{"formula": "Al₃Y₆LiSe₁₄", "sg": "P3", "case": "(0001) slab", "xc": "r2SCAN+rVV10", "E_surf [J/m2]": 0.77}
{"formula": "BiInNb₅Ta", "sg": "Pmm2", "xc": "DFT (PBEsol)", "formation energy [eV per atom]": 0.01}
{"formula": "RbPbNb3MoO12", "sg": "Cm", "xc": "r2SCAN meta-GGA", "volume [Å³/atom]": 14.2}
{"formula": "Mo₅RuZn₂Mg₂N₁₀", "sg": "P6₃/mmc", "xc": "r2SCAN meta-GGA", "remark": "the magnetic order is undecided", "maximum on-site magnetic moment [μB]": 0.66, "magnetization [T]": 0.05, "magnitude of the spin polarization at the Fermi level [%]": 37, "energetic preference for ferromagnetism over the lowest-lying alternative ordering [meV per magnetic atom]": 0.0}
{"formula": "beryllium perrhenate", "sg": "P3̄m1", "xc": "optB86b-vdW", "density ρ [g/cm^3]": 5.50, "decomposition energy (negative if stable) [meV/atom]": 34}
{"formula": "Bi₇Sc₈Se", "sg": "Fm3̄m", "xc": "r2SCAN meta-GGA", "modulus of rigidity [GPa]": 39, "Young's modulus E [GPa]": 97}
{"formula": "zirconium sesquioxide", "sg": "Pmc2₁", "xc": "DFT (PBEsol)", "calculated E_g^dir [eV]": 0.65}
{"formula": "FeZrPo", "sg": "F4̄3m", "xc": "r2SCAN meta-GGA", "modulus of rigidity [GPa]": 64, "Young's modulus E [GPa]": 165}
{"formula": "Nb₄As₃Se", "sg": "P6̄m2", "case": "(202̄1) slab", "xc": "r2SCAN meta-GGA", "E_surf [J/m2]": 1.73}
{"formula": "1T-palladium ditelluride", "xc": "r2SCAN+rVV10", "modulus of rigidity [GPa]": 27, "Young's modulus E [GPa]": 70}
{"formula": "Mo₂Si", "sg": "I4/mcm", "case": "spin-orbit: if heavy", "xc": "anisotropic Eliashberg theory in r2SCAN", "T_c (anisotropic Eliashberg, r2SCAN, any SOC correction included) [K]": 5.2}
{"formula": "Co₂LuSi₂", "sg": "I4/mmm", "xc": "DFT (PBEsol)", "electrical resistivity due to phonon scattering at room temperature along the least resistive direction [micro-ohm cm]": 9.55, "electrical resistivity anisotropy ratio (max/min)": 1.81, "Ziman resistivity ρ_e-ph at T = 77 K [micro-ohm cm]": 1.67, "temperature coefficient of resistivity (TCR) due to electron-phonon scattering at room temperature [% per K]": 0.394, "Drude relaxation time at room temperature [fs]": 21.9, "ħω_p (PBEsol) [eV]": 4.06}
{"formula": "TlK₂AsTe₃", "sg": "P2₁3", "case": "(310) slab", "xc": "r2SCAN+rVV10", "E_surf [J/m2]": 0.31}
{"formula": "V2CO", "sg": "R-3m", "xc": "r2SCAN, harmonic", "r2SCAN frequency of the lowest optical mode at Γ (negative values denote imaginary frequencies) [cm^-1]": 237, "r2SCAN maximum zone-center phonon frequency without the nonanalytic correction [cm^-1]": 753, "lowest cell-doubling phonon frequency (r2SCAN, negative if imaginary) [cm^-1]": 105, "r2SCAN most negative phonon frequency (0 if no imaginary modes) [cm^-1]": -109, "max. phonon freq. (r2SCAN) [cm^-1]": 760}
{"formula": "MgLaIO₆", "sg": "P6₃22", "case": "temperature: 300", "xc": "Boltzmann equation in PET-MAD, on a structure that the potential relaxed and DFT didn't", "mean lattice thermal conductivity κ_L at room temperature (BTE, machine learning potential) [W/m·K]": 5.83, "largest eigenvalue of the κ_l tensor at room temperature (MLIP + BTE) [W/m·K]": 5.92, "Boltzmann-transport lattice thermal conductivity κ_l along the poorest-conducting direction at room temperature from a machine-learned force field [W/m·K]": 5.66, "max-to-min anisotropy ratio of the phonon thermal conductivity at room temperature from BTE calculations with a machine-learned force field": 1.05, "MLIP-BTE average κ_lat at room temperature with no isotope scattering [W/m·K]": 5.89, "mean frequency-normalised phonon linewidth at room temperature from MLIP-based Boltzmann transport [%]": 1.29}
{"formula": "LaPb₄NaSe₆", "sg": "I4₁/amd", "case": "(100) slab", "xc": "r2SCAN meta-GGA", "ionization energy [eV]": 4.68}
{"formula": "GaSnSbO6", "sg": "P42nm", "xc": "r2SCAN meta-GGA", "volume [Å³/atom]": 11.2}
{"formula": "nickel germanate", "sg": "Fd3̄m", "xc": "r2SCAN meta-GGA", "density ρ [g/cm^3]": 6.07, "decomposition energy (negative if stable) [meV/atom]": -47, "E_coh [eV per atom]": 5.01}
{"formula": "Au₂BaO₂", "sg": "I4/mmm", "xc": "r2SCAN meta-GGA", "volume [Å³/atom]": 32.0}
{"formula": "MgPtO3", "sg": "R-3", "case": "temperature: 300", "xc": "Boltzmann equation in r2SCAN", "orientation-averaged phonon thermal conductivity at room temperature from r²SCAN Boltzmann transport calculations [W/m·K]": 21.15, "r2SCAN BTE phonon thermal conductivity κ_ph in the direction of poorest heat conduction at room temperature [W/m·K]": 13.77, "κ_L,max/κ_L,min at room temperature (r2SCAN, BTE)": 1.80, "mean relative phonon linewidth at room temperature (BTE, r2SCAN) [%]": 0.83, "off-diagonal share of the lattice thermal conductivity at room temperature from r2SCAN Boltzmann transport [%]": 0.97}
{"formula": "Fe2RuTe6", "sg": "P-31m", "xc": "HSE06 hybrid DFT", "calculated energy band gap [eV]": 0.64}
{"formula": "AlRh₃Fe₂", "sg": "P3̄m1", "xc": "r2SCAN meta-GGA", "calculated energy band gap [eV]": 0.00}
{"formula": "CuAu-ordered Ga₀.₅Al₀.₅N", "sg": "P4̄m2", "case": "temperature: 300, grain: 20", "xc": "Boltzmann equation in r2SCAN", "orientation-averaged phonon thermal conductivity at room temperature from r²SCAN Boltzmann transport calculations [W/m·K]": 145.12, "r2SCAN BTE phonon thermal conductivity κ_ph in the direction of poorest heat conduction at room temperature [W/m·K]": 118.52, "κ_L,max/κ_L,min at room temperature (r2SCAN, BTE)": 1.34, "mean relative phonon linewidth at room temperature (BTE, r2SCAN) [%]": 0.33, "off-diagonal share of the lattice thermal conductivity at room temperature from r2SCAN Boltzmann transport [%]": 0.04, "r²SCAN κ_l,avg at room temperature and grain size d = 20 nm [W/m·K]": 18.2}
{"formula": "platinum disulfide", "sg": "R3̄m", "case": "(0001) slab", "xc": "r2SCAN+rVV10", "ionization energy [eV]": 6.23}
{"formula": "Pb₂GeO₆", "sg": "P321", "xc": "HSE06 hybrid DFT", "calculated energy band gap [eV]": 0.77}
{"formula": "Ga₅Ta₁₀GeC₂", "sg": "Amm2", "xc": "r2SCAN, from the Fermi surface", "direction-averaged plasma frequency [eV]": 2.59}
{"formula": "LuCuTe2", "sg": "P3m1", "xc": "HSE06 hybrid DFT", "calculated E_g^dir [eV]": 2.17}
{"formula": "ordered NiTe₀.₅S₁.₅", "sg": "P3̄m1", "xc": "r2SCAN+rVV10", "density ρ [g/cm^3]": 5.46, "decomposition energy (negative if stable) [meV/atom]": 86, "E_coh [eV per atom]": 3.92, "density of states at the Fermi level [per eV per atom]": 0.37}
{"formula": "PdBi2", "sg": "Fm-3m", "xc": "r2SCAN+rVV10", "K_0 [GPa]": 87}
{"formula": "Mo₆O₃Br₈", "sg": "Pm3̄m", "xc": "r2SCAN meta-GGA", "density ρ [g/cm^3]": 4.67, "decomposition energy (negative if stable) [meV/atom]": 219, "E_coh [eV per atom]": 4.03, "density of states at the Fermi level [per eV per atom]": 0.63}
{"formula": "tetragonal KN3", "sg": "I4/mcm", "xc": "r2SCAN meta-GGA", "volume [Å³/atom]": 16.3, "experiment": "volume = 16.62 Å³/atom (diffraction)"}
{"formula": "CuSrP₃", "sg": "P2₁2₁2₁", "case": "temperature: 600, bands: hse06, carriers: holes, doping: 19", "xc": "strained cells' levels (r2SCAN, without spin-orbit coupling)", "hole deformation potential Ξ_h [eV]": 1.2}